We ran r2SCAN on Sr2Li2HfSe5 in C2/m, monoclinic and found that its V/N is 24.5 Å³/atom.
We ran PBEsol on β-Cu2HgI4 in I-42m and found that its V/N is 31.7 Å³/atom. Measurements on it find a volume of 32.45 Å³/atom (diffraction).
When lithium rubidium molybdate in I-4, tetragonal is calculated with PBEsol, the V/N is 18.4 Å³/atom.
We ran r2SCAN on InAl4P3As2 in Imm2, orthorhombic (-1.2% biaxial strain parallel to (001)) and found that its V/N is 22.1 Å³/atom.
When Sc4AsSb2Bi in P2/m, monoclinic (-3.6% biaxial strain parallel to (001)) is calculated with PBEsol, the V/N is 22.9 Å³/atom.
We ran r²SCAN+D3(BJ)-ATM+SOC on PdIn3Zn4 in P4/mmm, tetragonal and found that its V/N is 18.2 Å³/atom.
When RbCa2Cl5 in Immm, orthorhombic is calculated with PET-OMAD-S (machine-learned potential), the V/N is 26.3 Å³/atom.
We ran optB88-vdW on AgCu2 in I4/mmm, tetragonal and found that its V/N is 13.9 Å³/atom.
We ran PET-OMat-S (machine-learned potential) on LiSrSb in P4/nmm, tetragonal and found that its V/N is 28.0 Å³/atom. Experiment gives LiSrSb (Pnma) a volume of 27.29 Å³/atom (diffraction).
We ran rVV10 on Ti3Ru in Cmcm and found that its V/N is 15.9 Å³/atom.
We ran r²SCAN+SOC on Pd4AuSn in C2/m, monoclinic (uniaxial [001] strain of +0.75%) and found that its V/N is 16.1 Å³/atom.
We ran HSE06 on KGaSi in P63/mmc, hexagonal and found that its V/N is 27.4 Å³/atom.